{"compound": "ZrGeSi₄N₈", "space_group": "No. 160", "system": "+2% biaxial strain parallel to (112̄0)", "method": "PBE", "unit-cell edge length c [Å]": 14.62, "crystal density [g/cm^3]": 4.594, "mean nearest-neighbour (NN) spacing [Å]": 1.873, "minimum first-shell coordination distance d_min of Si [Å]": 1.752, "maximum first-shell Si–neighbour separation r_max [Å]": 2.062, "relative change in the (112̄0) interplanar spacing [%]": -0.886}
{"compound": "Mg4Zn3O7", "space_group": "R-3m", "system": "+1.5% uniaxial strain along [1-100]", "method": "r²SCAN", "unit-cell edge length c [Å]": 51.20, "crystal density [g/cm^3]": 5.034, "mean nearest-neighbour (NN) spacing [Å]": 2.108, "minimum first-shell coordination distance d_min of Zn [Å]": 2.124, "maximum first-shell Zn–neighbour separation r_max [Å]": 2.171, "mean lateral strain ε_lat [%]": -0.343}
{"compound": "alpha-Ga", "method": "PBEsol", "unit-cell edge length c [Å]": 4.476, "measured": "a = 4.511, b = 7.645, c = 4.517 Å (diffraction, on the paper's own axes)"}
{"compound": "ordered AlSe₀.₇₅S₀.₂₅", "space_group": "No. 156", "method": "PBE+D3(BJ)", "remark": "doubtful", "unit-cell edge length c [Å]": 16.12}
{"compound": "ordered LiTa₀.₅Nb₀.₅O₃", "space_group": "No. 146", "system": "uniaxial [11̄00] strain of +4.5%", "method": "PBEsol", "unit-cell edge length c [Å]": 13.66, "crystal density [g/cm^3]": 5.904, "mean nearest-neighbour (NN) spacing [Å]": 1.931, "minimum first-shell coordination distance d_min of Li [Å]": 2.041, "maximum first-shell Li–neighbour separation r_max [Å]": 2.362, "mean lateral strain ε_lat [%]": -0.876}
{"compound": "PbSiGe₂", "space_group": "No. 160", "system": "-3% biaxial strain parallel to (112̄0)", "method": "PBE", "unit-cell edge length c [Å]": 20.48, "crystal density [g/cm^3]": 6.032, "mean nearest-neighbour (NN) spacing [Å]": 2.475, "minimum first-shell coordination distance d_min of Si [Å]": 2.383, "maximum first-shell Si–neighbour separation r_max [Å]": 2.538, "relative change in the (112̄0) interplanar spacing [%]": 2.231}
{"compound": "ordered In₀.₇₅Ga₀.₂₅N", "space_group": "No. 156", "system": "+2.4% biaxial strain parallel to (101̄0)", "method": "PBE", "unit-cell edge length c [Å]": 11.65, "crystal density [g/cm^3]": 6.310, "mean nearest-neighbour (NN) spacing [Å]": 2.112, "minimum first-shell coordination distance d_min of N [Å]": 1.979, "maximum first-shell N–neighbour separation r_max [Å]": 2.239, "relative change in the (101̄0) interplanar spacing [%]": -1.873}
{"compound": "Pt₂Si", "space_group": "No. 194", "system": "under 3 GPa pressure", "method": "PBE", "remark": "doubtful", "unit-cell edge length c [Å]": 6.179}